{"compound": "In2TlRbCl4", "space_group": "No. 10", "method": "DD-RSH-CAM", "computed E_g (direct) [eV]": 3.700}
{"compound": "ZrHf2S2Se4", "space_group": "P-3m1", "method": "HISS", "computed E_g (direct) [eV]": 2.249}
{"compound": "GaAlIn2Se4", "space_group": "No. 5", "method": "HSE06 hybrid DFT", "computed E_g (direct) [eV]": 1.684, "directionally averaged hole effective mass (harmonic mean) [mₑ]": 0.541}
{"compound": "SnNaKF6", "space_group": "No. 149", "system": "on the lattice of KNaTiF6", "method": "HSE06 hybrid DFT", "computed E_g (direct) [eV]": 8.143}
{"compound": "GaK2H5", "space_group": "No. 123", "system": "on the lattice of K2AlH5", "method": "HISS", "computed E_g (direct) [eV]": 2.969}
{"compound": "scheelite-type HfSiO4", "space_group": "No. 88", "method": "HSE06 hybrid DFT", "computed E_g (direct) [eV]": 6.806}
{"compound": "Al3In5P8", "space_group": "No. 160", "method": "HSEsol+SOC", "computed E_g (direct) [eV]": 1.952}
{"compound": "ScBSe3", "space_group": "No. 167", "method": "DFT-LDA", "computed E_g (direct) [eV]": 1.365}
{"compound": "SnPbZnMgS4", "space_group": "No. 10", "system": "+2.4% uniaxial strain along [010]", "method": "HSE06 hybrid DFT", "computed E_g (direct) [eV]": 0.660}
{"compound": "AlBN2", "space_group": "No. 26", "system": "at 2 GPa", "method": "HSE06 hybrid DFT", "computed E_g (direct) [eV]": 6.127}
{"compound": "GaIn3N4", "space_group": "No. 121", "method": "r2SCAN meta-GGA", "computed E_g (direct) [eV]": 0.268}
{"compound": "K2SnGeBr6", "space_group": "R3", "system": "on the lattice of Ag2SnGeBr6", "method": "HSE06 hybrid DFT", "computed E_g (direct) [eV]": 0.770}
{"compound": "GaAuZr", "space_group": "No. 216", "method": "HSE06 hybrid DFT", "computed E_g (direct) [eV]": 1.027}
{"compound": "SrBa2NP", "space_group": "No. 123", "method": "HISS+SOC", "computed E_g (direct) [eV]": 0.751, "directionally averaged hole effective mass (harmonic mean) [mₑ]": 0.444}
{"compound": "AlAgSe2", "space_group": "No. 115", "system": "+2.4% biaxial strain in the (001) plane", "method": "HSE06 hybrid DFT", "computed E_g (direct) [eV]": 1.707, "lab value": "unstrained AlAgSe2 (I-42d): band gap 2.55 eV"}
{"compound": "SiSn", "space_group": "No. 187", "system": "-0.8% biaxial strain in the (0001) plane", "method": "WC", "remark": "doubtful: the gap is so narrow that the bands may be crossed or inverted", "computed E_g (direct) [eV]": 0.179}